First-principles data

r2SCAN run on KHfF5 in Immm finished: VB1–VB2 splitting = 0.24 eV
HSE06 run on FeTaTe2 in P21/c finished: calculated bandgap energy = 0.0 eV
r2SCAN run on Sc3SbO7 in C2221 finished: calculated direct gap E_g,dir with spin-orbit coupling included = 4.07 eV
r2SCAN+U run on Ca3Co2Si4O14 in C2/c finished: net magnetization = 0.26 T
r2SCAN run on Ti5PtSb2 in I4/mcm finished: 5p-projected electron count per Sb site in the occupied bands = 3.8, occupied Sb 5p band center relative to the Fermi level = -3.84 eV
r2SCAN run on FePt3O8 in P63mc finished: absolute local spin moment on Fe including SOC = 3.71 Bohr magnetons, total m_s (with SOC) = 4.03 μB per formula unit
r2SCAN run on ThAu2Al2 in P4/nmm finished: Th 6d projected DOS at the Fermi level (states/eV per Th atom) = 0.67, Th 5f projected DOS at the Fermi level (states/eV per Th atom) = 0.23, Au 5d projected DOS at the Fermi level (states/eV per Au atom) = 0.078, Al 3p projected DOS at the Fermi level (states/eV per Al atom) = 0.25
GW (G0W0@r2SCAN) run on orthorhombic ZnGeN2 in Pna21 finished: calculated bandgap energy = 3.5 eV; vs observed: band gap = 3.2 eV (powder, diffuse reflectance at room temperature)